First-principles data

Ni2GeSi (Pm); PET-OMat-S (machine-learned potential) (remark: without LO-TO splitting); highest zone-center phonon: 391 cm⁻¹
CuGaSSe (Cc); PET-OMat-S (machine-learned potential) (remark: without LO-TO splitting); highest zone-center phonon: 318 cm⁻¹
AlGaN2 (R3m); PBE (remark: without LO-TO splitting); highest zone-center phonon: 691 cm⁻¹
Ba2GaTaO6 (P4/mmm), under biaxial strain of +1.2% in the (100) plane; r2SCAN (remark: without LO-TO splitting); highest zone-center phonon: 685 cm⁻¹
cubic cadmium(II) sulfide (F-43m), under uniaxial strain of +2% in the [111] direction; PBE (remark: without LO-TO splitting); highest zone-center phonon: 215 cm⁻¹; vs experiment: CdS (F-43m): highest zone-centre phonon = 246 cm⁻¹ (film, 4.1 nm, 100 K, in situ resonant Raman)
MnCoPd3Ni3 (P-4m2); SevenNet-l3i5 (machine-learned potential) (remark: without LO-TO splitting); highest zone-center phonon: 262 cm⁻¹
CdTe (cadmium(II) telluride), under biaxial strain of -1.5% in the (001) plane; PBEsol+D3 (remark: without LO-TO splitting); highest zone-center phonon: 155 cm⁻¹; vs experiment: unstrained CdTe (F-43m): highest zone-centre phonon = 141 cm⁻¹ (Raman scattering)
CO2 (carbon dioxide) (P6222); PET-OMat-S (machine-learned potential) (remark: without LO-TO splitting); highest zone-center phonon: 1209 cm⁻¹; vs experiment: CO2 (alpha-CO2 (cubic), Pa-3): highest zone-centre phonon = 2344 cm⁻¹ (film, 65 K, infrared transmission spectroscopy)
Ti2Hf3Nb2C7 (Imm2); MACE-MPA-0 (machine-learned potential) (remark: without LO-TO splitting); highest zone-center phonon: 665 cm⁻¹
sulvanite Cu3VS4 (P-43m); WC (remark: without LO-TO splitting); highest zone-center phonon: 447 cm⁻¹
Al2PSb (R3m); PBE (remark: without LO-TO splitting); highest zone-center phonon: 409 cm⁻¹
rock-salt SrTe (Fm-3m); PBEsol (remark: without LO-TO splitting); highest zone-center phonon: 119 cm⁻¹
SnO, sheet, -0.8% biaxial strain in its plane; PBE+D3 (remark: without LO-TO splitting); highest zone-center phonon: 546 cm⁻¹
InGaTe2, two-dimensional structure; PET-OMat-S (machine-learned potential) (remark: without LO-TO splitting); highest zone-center phonon: 231 cm⁻¹
hexagonal Na3Sb (P63/mmc), -1.2% biaxial strain in the (11-20) plane; PBEsol (remark: without LO-TO splitting); highest zone-center phonon: 209 cm⁻¹
paraguanajuatite (bismuth triselenide), at 3 gigapascals; MACE-MPA-0+D3(BJ) (machine-learned potential) (remark: without LO-TO splitting); highest zone-center phonon: 204 cm⁻¹; vs experiment: Bi2Se3 (R-3m) at ambient pressure: highest zone-centre phonon = 174.5 cm⁻¹ (single crystal, Raman scattering)
hcp Ag (P63/mmc), +0.5% uniaxial strain along [0001]; SCC-DFTB (tight binding) (remark: without LO-TO splitting); highest zone-center phonon: 106 cm⁻¹
Fe2Pt2PdNi3 (Pmm2); EAM (force field) (remark: without LO-TO splitting); highest zone-center phonon: 265 cm⁻¹
GeSe (germanium(II) selenide), two-dimensional structure, -1.5% in-plane biaxial strain; PBEsol (remark: without LO-TO splitting); highest zone-center phonon: 232 cm⁻¹
CoNbSi2 (Pmmm); PBE (remark: without LO-TO splitting); highest zone-center phonon: 406 cm⁻¹
TaNb4N5 (C2/m); MACE-MPA-0 (machine-learned potential) (remark: without LO-TO splitting); highest zone-center phonon: 557 cm⁻¹
GaAlP2 (P3m1), at 6 gigapascals; GFN1-xTB (tight binding) (remark: without LO-TO splitting); highest zone-center phonon: 444 cm⁻¹
MgZr2N3Cl (P4/mmm); PET-OMAD-S (machine-learned potential) (remark: without LO-TO splitting); highest zone-center phonon: 657 cm⁻¹
wurtzite gallium monoarsenide (P63mc), uniaxial ε_[11-20] = -2.25%, ε⊥ = 0; GFN1-xTB (tight binding) (remark: without LO-TO splitting); highest zone-center phonon: 229 cm⁻¹; vs experiment: GaAs (P63mc): highest zone-centre phonon = 267 cm⁻¹ (nanostructure, Raman scattering at room temperature)
WS3 (tungsten(VI) sulfide) (Pm-3m), under biaxial strain of -2.4% in the (111) plane; GFN1-xTB (tight binding) (remark: without LO-TO splitting); highest zone-center phonon: 477 cm⁻¹
YScO3 (yttrium orthoscandate) (R32); SevenNet-0 (machine-learned potential) (remark: without LO-TO splitting); highest zone-center phonon: 592 cm⁻¹
CuAlCl2Br2 (Cm); LDA (remark: without LO-TO splitting); highest zone-center phonon: 373 cm⁻¹
ZrN (zirconium(III) nitride) (P63/mmc); r2SCAN (remark: without LO-TO splitting); highest zone-center phonon: 622 cm⁻¹
CsI (caesium iodide) (Fm-3m); PBEsol (remark: without LO-TO splitting); highest zone-center phonon: 62 cm⁻¹; vs experiment: CsI (Pm-3m): highest zone-centre phonon = 63.71 cm⁻¹ (measured phonon dispersion)
trigonal Te (P3221), -4.5% uniaxial strain along [1-100], other dimensions held; LDA (remark: without LO-TO splitting); highest zone-center phonon: 128 cm⁻¹; vs experiment: unstrained Te (P3221): highest zone-centre phonon = 142 cm⁻¹ (Raman)
chalcopyrite zinc tin antimonide, under uniaxial strain of -0.8% in the [001] direction; BLYP+D3 (remark: doubtful: the differences between the cells may be largely numerical noise or rounding; without LO-TO splitting); highest zone-center phonon: 189 cm⁻¹
AuInSe2 (P3m1); PET-MAD-S 1.6 (machine-learned potential) (remark: without LO-TO splitting); highest zone-center phonon: 217 cm⁻¹